{"formula": "Fe3NiN4", "sg": "P-43m", "xc": "DFT-r2SCAN", "cell volume per atom [Å³ per atom]": 9}
{"formula": "MoMnAs", "sg": "P-43m", "case": "+1.5% uniaxial strain along [110]", "xc": "PET-OMat-S (machine-learned potential)", "cell volume per atom [Å³ per atom]": 16}
{"formula": "monoclinic KSbF₄", "sg": "C2", "expt.": "KSbF4 (Pmmn): volume 17.79 Å³/atom (diffraction)", "xc": "DFT-r2SCAN", "cell volume per atom [Å³ per atom]": 18}
{"formula": "orthorhombic Ba₂CuO₃", "sg": "Immm", "xc": "PET-OMAD-S (machine-learned potential)", "cell volume per atom [Å³ per atom]": 17}
{"formula": "monoclinic HfTiO₄", "sg": "Pm", "xc": "MACE-MPA-0 (machine-learned potential)", "cell volume per atom [Å³ per atom]": 11}
{"formula": "monoclinic NbAs₂", "sg": "C2/m", "case": "-3% biaxial strain parallel to (100)", "expt.": "unstrained NbAs2 (C2/m): volume 18.01 Å³/atom (295 K, diffraction)", "xc": "SevenNet-l3i5+D3(BJ) (machine-learned potential)", "cell volume per atom [Å³ per atom]": 17}
{"formula": "trigonal TiVMo₂N₄", "sg": "P3m1", "xc": "PET-MAD-S 1.6 (machine-learned potential)", "cell volume per atom [Å³ per atom]": 10}
{"formula": "hexagonal WO₃", "sg": "P6/mmm", "expt.": "WO3 (P21/c): volume 13.22 Å³/atom (diffraction)", "xc": "HISS", "cell volume per atom [Å³ per atom]": 10}
{"formula": "rhombohedral GeI₃", "sg": "R-3", "case": "P = 4 GPa", "xc": "HSE06+D3", "cell volume per atom [Å³ per atom]": 34}
{"formula": "MnNi3Al2", "sg": "P-3m1", "xc": "SevenNet-l3i5 (machine-learned potential)", "cell volume per atom [Å³ per atom]": 12}
{"formula": "monoclinic PtSi₂", "sg": "C2/m", "xc": "PET-OMat-S (machine-learned potential)", "cell volume per atom [Å³ per atom]": 16}
{"formula": "hexagonal TiS", "sg": "P-6m2", "expt.": "TiS (R-3m): volume 14.86 Å³/atom (diffraction)", "xc": "DFT (LDA)", "cell volume per atom [Å³ per atom]": 14}
{"formula": "hexagonal Co₆TiSi₄", "sg": "P-6m2", "case": "P = 2 GPa", "xc": "DFT-PBEsol", "cell volume per atom [Å³ per atom]": 11}
{"formula": "trigonal In₄Al₂NAs₅", "sg": "P3m1", "case": "-1% biaxial strain parallel to (0001)", "xc": "PET-OMat-S (machine-learned potential)", "cell volume per atom [Å³ per atom]": 25}
{"formula": "A15 Nb₃Ir", "case": "+2.4% biaxial strain parallel to (111)", "expt.": "unstrained Nb3Ir (Pm-3n): volume 16.92 Å³/atom (diffraction)", "xc": "DFT-r2SCAN", "cell volume per atom [Å³ per atom]": 17}
{"formula": "cubic Fe₇Cu", "sg": "Fm-3m", "xc": "r2SCAN+rVV10", "cell volume per atom [Å³ per atom]": 12}